## copper sulfide Cu3S4 (Fd-3m, No. 227)
PBEsol results
density of electronic states g(E) within roughly 0.4 eV on either side of the Fermi level: 0.774 states/eV per atom

## MoWS2Se2 (P-6m2, No. 187), neutral Mo on the W site (MoW), periodic cell with 24 atoms
PBE+D3(BJ) results
mean radial displacement of the defect's first coordination shell (positive outward): -0.004 Å
maximum atomic displacement in the host lattice: 0.005 Å

## ZrTiN (Pmn21), (100) surface, 6.3 Å film
PET-OMat-S (machine-learned potential) results
surface formation energy: 2.08 J m-2

## aluminum nitride AlN, neutral interstitial N (N_i), periodic cell with 36 atoms
RPBE results
cell spin magnetic moment: 1 Bohr magnetons
maximum site-projected spin moment: 0.583 Bohr magnetons

## ordered In0.5Ga0.5N (P3m1, No. 156)
PBEsol results
elastic stiffness c44: 59.84 GPa

## rocksalt ZrN, neutral N vacancy (VN), supercell of 32 atoms, under zirconium-rich conditions
WC results
remark: doubtful: it includes the strain energy of another functional's geometry
defect formation energy: -0.36 eV

## Si4GeC3 (P-43m, No. 215), neutral Si on the Ge site (SiGe), periodic cell with 32 atoms
TPSS results
density of electronic states g(E) within roughly 0.4 eV on either side of the Fermi level: 0.102 states/eV per atom

## (11-20)-oriented Cs2HF surface (R-3m, No. 166), 4.3 Å thin film
HSE06@PBE results
conduction band minimum below the vacuum level: 0.62 eV

## SnGeSe2S2, nanosheet
PBEsol results
cell parameter a: 3.614 Å
lattice constant b: 6.248 Å
nearest-neighbor distance averaged over all atoms: 2.497 Å
thickness between the outermost atoms: 3.108 Å
avg. distance from Se to its 3 NNs: 2.601 Å
avg. distance from S to its 3 NNs: 2.521 Å

## Ru2CoSn (Fm-3m)
PBE results
density of electronic states g(E) within roughly 0.2 eV on either side of the Fermi level: 1.589 states/eV per atom
⟨vF⟩: 2.046 10⁵ m/s
spin polarization near the Fermi level: -32.76 %
maximum site-projected spin moment: 1.943 Bohr magnetons

## IrO2 (P42/mnm), neutral O vacancy, 24-atom cell, Ir-rich
PBE results
remark: doubtful: it includes the strain energy of another functional's geometry
defect formation energy: 2.01 eV

## orthorhombic SiP (Cmc21), sheet, 1 layer
LDA results
valence band maximum below the vacuum level: 5.96 eV

## tetragonal InAgSe2
HSEsol results
calculated bandgap: 0.80 eV
experiment: band gap = 1.2 eV (powder, optical band gap)

## ordered Ga0.5Al0.5Sb (R3m, No. 160), Ge atom occupying a Sb lattice site (GeSb) (next to 1 Al and 3 Ga), site fraction 1/32
PBE results
cell parameter a: 4.387 Å
c-axis lattice parameter: 21.50 Å
mean distance between the dopant and its 4 nearest neighbours: 2.503 Å
change in cell volume per atom: -0.698 %

## InAlN2 (Pmn21)
LDA results
remark: doubtful: it includes the strain energy of another functional's geometry
enthalpy of formation: -0.91 eV atom⁻¹

## rocksalt NbC (Fm-3m, No. 225), neutral Nb vacancy (VNb), supercell of 32 atoms, under niobium-rich conditions
rev-vdW-DF2 results
remark: doubtful: it includes the strain energy of another functional's geometry
defect formation energy: 5.00 eV

## MoWS4 (P-6m2), neutral Mo-on-S antisite (next to 3 Mo), under -1% of biaxial strain in the (0001) plane, 24-atom cell
rev-vdW-DF2 results
mean radial displacement of the defect's first coordination shell (positive outward): -0.035 Å
maximum atomic displacement in the host lattice: 0.061 Å

## trigonal Te (P3221, No. 154), neutral vacancy (VTe), 27-atom simulation cell, +1.6% equibiaxial strain parallel to (0001)
LDA results
calculated HOMO-LUMO energy gap ΔEHL: 0.000 eV

## (11-20)-oriented InBP2 surface (R3m, No. 160), 7.3 Å thin film
PBEsol results
valence band maximum below the vacuum level: 5.01 eV

## brookite TiO2 (Pbca)
SevenNet-0 (machine-learned potential) results
enthalpy of formation: -3.08 eV atom⁻¹
experiment: formation enthalpy = -941.8 kJ/mol (brookite, 298 K)

## ordered Zr0.5Ti0.5N (P-6m2, No. 187)
r2SCAN results
cell parameter a: 3.069 Å
c-axis lattice parameter: 5.305 Å
density ρ: 6.412 g/cm³
nearest-neighbor distance averaged over all atoms: 2.194 Å
smallest interatomic separation: 2.175 Å

## Ge3CSi12 (R3, No. 146)
PET-MAD-S 1.6 (machine-learned potential) results
ΔE_mix vs. R-3 GeSi3 and R-3 CSi3: 48.93 meV per atom

## GaInSeTe (C2, No. 5)
PBEsol results
conduction-band effective mass: 0.53 m_e

## CuAu-ordered In0.5Ga0.5Sb
LDA results
ΔE_mix vs. F-43m InSb and F-43m GaSb: 14.01 meV per atom

## scandium aluminum gallium nitride Sc4AlGaN6 (Cm, No. 8)
r2SCAN results
calculated bandgap: 1.03 eV

## 2H-SiC (P63mc), B substituting for C, under +1.5% of biaxial strain in the (0001) plane, 1 in 18
PBE results
calculated maximum gap around the Fermi energy: 2.100 eV
calculated HOMO-LUMO energy gap ΔEHL: 0.000 eV
experiment: undoped SiC (2H, P63mc): band gap = 3.3 eV

## TiTaSi2 (Immm), (100) surface, 5.4 Å film
WC results
remark: doubtful
density of electronic states g(E) within roughly 0.2 eV on either side of the Fermi level: 0.842 states/eV per atom

## indium sulfide InS (P63/mmc, No. 194), nanosheet, thickness of 3 layers
r²SCAN+D4 results
conduction band minimum below the vacuum level: 4.66 eV

## zirconium tantalum carbide Zr3Ta2C5 (R-3m, No. 166), (100) face, 5.6 Å thin film
r2SCAN results
density of electronic states g(E) within roughly 0.2 eV on either side of the Fermi level: 0.803 states/eV per atom

## magnesium oxide MgO, (110) face, 14.9 Å thin film
PBEsol results
valence band maximum below the vacuum level: 4.69 eV
experiment: MgO (Fm-3m): ionisation energy = 6.7 eV (MIES)

## vanadium molybdenum oxide V3MoO6 (R3, No. 146)
r²SCAN+rVV10 results
remark: doubtful: the run may have ended in a false, metastable or unconverged electronic or spin state
density of electronic states g(E) within roughly 0.4 eV on either side of the Fermi level: 0.574 states/eV per atom
spin polarization near the Fermi level: 46.29 %
maximum site-projected spin moment: 1.722 Bohr magnetons

## ordered PtGe0.5Si0.5 (Pmn21, No. 31)
SevenNet-l3i5 (machine-learned potential) results
enthalpy of formation: -0.60 eV atom⁻¹